DFT (PBE) run on rhombohedral TiVO3 (titanium vanadium oxide) in R3c, biaxially strained by -1.6% in the (11-20) plane finished: largest single-site spin moment (m_max) = 1.489 Bohr magnetons, mean in-plane stress (negative in compression) = -2.467 GPa
LDA+U run on rhombohedral NiCO3 in R-3c, +4.5% shear deformation between [11-20] and [1-100] finished: largest single-site spin moment (m_max) = 1.666 Bohr magnetons; vs experimental value: NiCO3 (R-3c): ordered moment 1.9 μB (for Ni, at 4.5 K, by neutron diffraction, on a powder)
DFT (PBEsol) run on NdLaSe6, sheet finished: largest single-site spin moment (m_max) = 2.992 Bohr magnetons
PBE+U run on orthorhombic K2FeSn2O6 (potassium iron tin oxide) in C2221 finished: largest single-site spin moment (m_max) = 3.720 Bohr magnetons
r2SCAN meta-GGA run on monoclinic Na2LiCoF6 (sodium lithium cobalt fluoride) in P21/c finished: largest single-site spin moment (m_max) = 3.240 Bohr magnetons
vdW-DF-C09 run on orthorhombic HfVTi2O8 (hafnium vanadium titanium oxide) in Cmmm, under uniaxial strain of +1.6% in the [100] direction, other dimensions fixed finished: largest single-site spin moment (m_max) = 0.832 Bohr magnetons
HSE06 hybrid DFT run on monoclinic Nb2TiVS8 (niobium titanium vanadium sulfide) in Cm, +3% (001) biaxial strain, out-of-plane dimension fixed finished: largest single-site spin moment (m_max) = 1.633 Bohr magnetons
DFT (PBE) run on rhombohedral BiPCr2O6 in R3 (remark: not the ground state) finished: largest single-site spin moment (m_max) = 2.321 Bohr magnetons, harmonic mean of the directional hole effective masses = 4.342 m0